Computed values

O3-NaCoO2 (space group R-3m), +2.4% uniaxial strain along [1-100]
functional: PET-OMAD-S+D3(BJ) (machine-learned potential)
average volume per atom: 9.2 Å3/atom

fcc silver
functional: EAM (force field)
average volume per atom: 17.1 Å3/atom
observed: volume 17.05 Å³/atom (293 K, diffraction)

NaLaTi2O6 (space group Amm2)
functional: PBEsol
average volume per atom: 11.6 Å3/atom

InAlN2 (space group R3m), at 8 GPa
functional: MACE-MPA-0 (machine-learned potential)
average volume per atom: 12.5 Å3/atom

ZrMoN2 (space group P-6m2)
functional: PBEsol
average volume per atom: 10.7 Å3/atom

MgCaNH (space group Imma)
functional: r2SCAN
average volume per atom: 13.5 Å3/atom

SnTiTe₄ (space group P2/m)
functional: r2SCAN+D3(BJ)-ATM
average volume per atom: 30.5 Å3/atom

Ta₂LiKO₆ (space group R3), (0001) plane strained biaxially by -0.75%
functional: SevenNet-l3i5 (machine-learned potential)
average volume per atom: 12.7 Å3/atom

MoTaN (space group P4/nmm), under uniaxial strain of -1.6% in the [100] direction
functional: PBE
average volume per atom: 12.4 Å3/atom
observed: unstrained MoTaN (P4/nmm): volume 12.34 Å³/atom (diffraction)

WP (tungsten phosphide) (space group P6̄m2)
functional: PBEsol
average volume per atom: 14.3 Å3/atom
observed: WP (Pnma): volume 14.39 Å³/atom (diffraction)

CaCu5-type lanthanum pentanickel, (112̄0) plane strained biaxially by -1.5%
functional: PET-OMat-S (machine-learned potential)
average volume per atom: 14.0 Å3/atom
observed: unstrained LaNi5 (P6/mmm): volume 14.42 Å³/atom (diffraction)

NbTaTe₄ (space group P6̄m2), under an applied pressure of 4 GPa
functional: rev-vdW-DF2
average volume per atom: 24.8 Å3/atom

Ge₂Si (space group Imm2)
functional: GFN1-xTB (tight binding)
average volume per atom: 23.5 Å3/atom

Ga₃In₄As₇ (space group R3m), (0001) plane strained biaxially by -2%
functional: r2SCAN
average volume per atom: 25.3 Å3/atom

SiGe (space group Pm), +1% biaxial strain in the (001) plane
functional: GFN1-xTB (tight binding)
average volume per atom: 23.5 Å3/atom

WTiCP (space group P6̄m2), under uniaxial strain of +1% in the [0001] direction
functional: PBE
average volume per atom: 12.6 Å3/atom

Mo4Se4TeS3 (space group Cm)
functional: PET-OMAD-S+D3(BJ) (machine-learned potential)
average volume per atom: 18.4 Å3/atom

HgCd₄SSe₄ (space group R3m)
functional: MACE-MPA-0 (machine-learned potential)
average volume per atom: 29.6 Å3/atom

TiSiC₂ (space group P6₃mc), ordered P3m1 structure with 50% unlike-atom pairs
functional: PBE
average volume per atom: 11.8 Å3/atom

Ga₂S₂Te (space group I4₁md), (001) plane strained biaxially by -3.6%
functional: MACE-MPA-0+D3(BJ) (machine-learned potential)
average volume per atom: 24.4 Å3/atom

Cd₈S₄Se₃Te (space group Pm), under uniaxial strain of +1% in the [001] direction
functional: MACE-MPA-0+D3(BJ) (machine-learned potential)
average volume per atom: 27.8 Å3/atom

NiAs-type AlAs (space group P63/mmc)
functional: rSCAN
average volume per atom: 18.1 Å3/atom
observed: AlAs (F-43m): volume 22.67 Å³/atom (diffraction)

SnO (tin monoxide) (space group Pmn2₁), (010) plane strained biaxially by -0.5%
functional: PBE+D3(BJ)+SOC
remark: doubtful: it relaxed to a cell whose proportions differ from the given one's by over 8%
average volume per atom: 17.4 Å3/atom
observed: unstrained SnO (P4/nmm): volume 17.48 Å³/atom (diffraction)

fluorite-type nickel disilicide, (110) plane strained biaxially by +1%
functional: PBEsol
average volume per atom: 13.2 Å3/atom
observed: unstrained NiSi2 (Fm-3m): volume 13.17 Å³/atom (diffraction)

ZrHfY₂O₇ (space group Cm)
functional: PBE
average volume per atom: 13.8 Å3/atom

CaMgHf2P4 (space group P4/mmm)
functional: r2SCAN
average volume per atom: 19.3 Å3/atom

Te₂GeO₆ (space group P2₁/c), under uniaxial strain of +3% in the [001] direction
functional: PBEsol
average volume per atom: 14.8 Å3/atom
observed: unstrained Te2GeO6 (P21/c): volume 14.81 Å³/atom (293 K, diffraction)

ZrFe₂BaO₆ (space group P4/mmm)
functional: PBEsol
remark: doubtful
average volume per atom: 10.7 Å3/atom

SnGe3Te4 (space group C2/m), +0.8% uniaxial strain along [001]
functional: PBEsol
average volume per atom: 27.0 Å3/atom

PbSrTi2O6 (space group Amm2)
functional: PBEsol
average volume per atom: 12.1 Å3/atom

orthorhombic germanium monosulfide (space group Pnma), (100) plane strained biaxially by +1%
functional: LDA
average volume per atom: 19.5 Å3/atom
observed: unstrained GeS (Pnma): volume 20.48 Å³/atom (diffraction)

W2Rh3Co3 (space group Amm2), +1% uniaxial strain along [001]
functional: PBEsol
average volume per atom: 12.7 Å3/atom